Calculated properties

- CdZnInSbTe2 (Cm): HSE calculated band gap 1.27 eV
- Nb$_{2}$CuHS$_{4}$ (Pmma): r²SCAN calculated band gap 1.02 eV
- Fe$_{3}$Co$_{9}$Si$_{4}$ (iron cobalt silicide) (I4/mmm): r²SCAN calculated band gap 0.00 eV
- Ru$_{4}$Co$_{2}$V$_{2}$Ta$_{3}$TiCaSb$_{7}$ (P1): HSE calculated band gap 0.33 eV
- Nb$_{6}$HfBaK$_{3}$Rb$_{3}$O$_{21}$ (R3): DD-r2SCANH with spin-orbit coupling calculated band gap 4.36 eV
- Li2CuTaTe4 (P-42m): HSE calculated band gap 2.06 eV
- Zr3N4 (R-3m): HSE calculated band gap 2.04 eV; vs expt.: Zr3N4 (cubic (c-Zr3N4), I-43d): band gap 1.6 eV
- W$_{4}$VGd$_{3}$Na$_{2}$O$_{20}$ (I$\bar{4}$): HSE calculated band gap 4.87 eV
- HfSnO$_{4}$ (hafnium tin oxide) (Cmmm): HSE calculated band gap 4.12 eV
- HgGa$_{2}$S$_{2}$ (mercury gallium sulfide) (R$\bar{3}$m): HSE calculated band gap 0.55 eV
- norbergite-type Al$_{3}$BO$_{6}$: HSE calculated band gap 7.59 eV
- Na$_{2}$KPO$_{4}$ (P2$_{1}$/c): HSE calculated band gap 6.13 eV
- ZnSiS3 (P42/mnm): r²SCAN calculated band gap 3.38 eV
- CaB$_{2}$C$_{14}$ (Imm2): r²SCAN calculated band gap 0.45 eV
- magnesium aluminate (R$\bar{3}$): HSE calculated band gap 5.95 eV
- CaMg$_{4}$O$_{5}$ (calcium magnesium oxide) (R$\bar{3}$m): HSE calculated band gap 6.01 eV
- Bi$_{2}$Te (bismuth telluride) (P$\bar{3}$m1): r2SCAN+rVV10 calculated band gap 0.00 eV
- NiPtO$_{3}$ (nickel platinum oxide) (Pna2$_{1}$): r2SCAN+U calculated band gap 1.45 eV
- Co$_{3}$TiO$_{8}$ (cobalt titanium oxide) (P2$_{1}$/c): r2SCANh calculated band gap 0.00 eV
- GaZn$_{2}$PN$_{4}$ (I$\bar{4}$): r2SCANh calculated band gap 3.71 eV
- Zr$_{3}$BSe$_{2}$ (P6$_{3}$/mmc): r²SCAN calculated band gap 0.00 eV
- ZrPb$_{2}$GeO$_{6}$ (R3m): HSE calculated band gap 3.88 eV
- ZnI$_{3}$ (zinc iodide) (C2): r2SCANh calculated band gap 2.75 eV
- TiGe$_{7}$O$_{16}$ (Fmmm): HSE calculated band gap 3.81 eV
- indium antimonide-I: HSE calculated band gap 0.37 eV; vs expt.: band gap 0.17 eV (298 K, direct)
- BeMg$_{2}$TeSe$_{2}$ (Imm2): G0W0 with spin-orbit coupling calculated band gap 4.11 eV
- ZnGa2SnN4 (I-4): HSE calculated band gap 1.98 eV
- SnBa$_{2}$SbN (R3m): HSE calculated band gap 1.43 eV
- MgAu$_{2}$HfS$_{4}$ (magnesium gold hafnium sulfide) (C2/c): HSEsol calculated band gap 1.94 eV
- TiOF2 (P4bm): r2SCANh calculated band gap 4.50 eV; vs expt.: TiOF2 (cubic, Pm-3m): band gap 2.97 eV (powder, UV-Vis diffuse reflectance)
- KCuS (potassium copper sulfide) (Cmcm): HSE calculated band gap 2.61 eV
- RhTa$_{5}$O$_{14}$ (rhodium tantalum oxide) (P$\bar{1}$): HSE calculated band gap 3.02 eV